According to HSE06, C12H17NS (space group P21) has a theoretical E<sub>g</sub>^dir of 4.48 eV and a theoretical band-gap energy (incl. SOC) of 4.45 eV.
At the HSE06 level, triclinic C<sub>12</sub>H<sub>10</sub>CuN<sub>12</sub> (space group P-1) shows a theoretical E<sub>g</sub>^dir of 3.82 eV.
According to HSE06, CuSiO3 (space group Pmma) has a theoretical E<sub>g</sub>^dir of 4.32 eV. In experiments on CuSiO3 (dehydrated dioptase, R-3), the band gap is 3.52 eV (powder, 300 K, UV-VIS reflectance).
At the HSE06 level, orthorhombic CaY<sub>2</sub>Se<sub>4</sub> (space group Pnma) shows a theoretical E<sub>g</sub>^dir of 1.94 eV and a theoretical band-gap energy (incl. SOC) of 1.87 eV.
At the HSE06 level, rhombohedral LiSbF<sub>6</sub> (space group R-3) shows a theoretical E<sub>g</sub>^dir of 7.76 eV, a theoretical band-gap energy (incl. SOC) of 7.76 eV and a theoretical direct gap E<sub>g</sub>,dir with spin-orbit coupling included of 7.76 eV.
According to HSE06, rhombohedral Nb<sub>3</sub>Cl<sub>8</sub> (space group R-3m) has a theoretical E<sub>g</sub>^dir of 1.34 eV.
At the HSE06 level, monoclinic Tl<sub>2</sub>Cu<sub>2</sub>ThSe<sub>4</sub> (space group C2/m) shows a theoretical E<sub>g</sub>^dir of 1.75 eV, a theoretical band-gap energy (incl. SOC) of 1.65 eV and a theoretical direct gap E<sub>g</sub>,dir with spin-orbit coupling included of 1.74 eV.
At the HSE06 level, Cu2Br13 (space group P-1) shows a theoretical E<sub>g</sub>^dir of 0.50 eV.
According to HSE06, triclinic C<sub>11</sub>H<sub>15</sub>Cl<sub>2</sub>NO<sub>6</sub> (space group P-1) has a theoretical E<sub>g</sub>^dir of 2.37 eV and a theoretical band-gap energy (incl. SOC) of 2.37 eV.
At the HSE06 level, orthorhombic SrLaO<sub>2</sub>I (space group Cmcm) shows a theoretical E<sub>g</sub>^dir of 4.59 eV, a theoretical band-gap energy (incl. SOC) of 4.40 eV and a theoretical direct gap E<sub>g</sub>,dir with spin-orbit coupling included of 4.43 eV.
According to r2SCAN, rhombohedral Na<sub>4</sub>SrF<sub>6</sub> (space group R-3c) has a theoretical E<sub>g</sub>^dir of 5.53 eV.
At the HSE06 level, SrZrTeO6 (space group P-31c) shows a theoretical E<sub>g</sub>^dir of 4.94 eV, a theoretical band-gap energy (incl. SOC) of 4.81 eV and a theoretical direct gap E<sub>g</sub>,dir with spin-orbit coupling included of 4.93 eV.
According to r2SCAN+rVV10, trigonal PtIrI<sub>6</sub>Br (space group P312) has a theoretical E<sub>g</sub>^dir of 0.89 eV and a theoretical band-gap energy (incl. SOC) of 0.57 eV.
At the HSE06 level, monoclinic BaAg<sub>2</sub>SiSeS<sub>3</sub> (space group Cm) shows a theoretical E<sub>g</sub>^dir of 2.43 eV and a theoretical band-gap energy (incl. SOC) of 1.81 eV.
According to HSE06, monoclinic LaAlO<sub>3</sub> (space group C2/c) has a theoretical E<sub>g</sub>^dir of 6.25 eV and a theoretical band-gap energy (incl. SOC) of 6.16 eV. When LaAlO3 (R-3c) is measured, the band gap is 5.6 eV (single crystal, optical measurement). When LaAlO3 (amorphous) is measured, the band gap is 5.6 eV.
According to HSE06, monoclinic Eu<sub>5</sub>O<sub>4</sub>(SeO<sub>3</sub>)<sub>2</sub>Cl<sub>3</sub> (space group C2/m) has a theoretical E<sub>g</sub>^dir of 2.23 eV.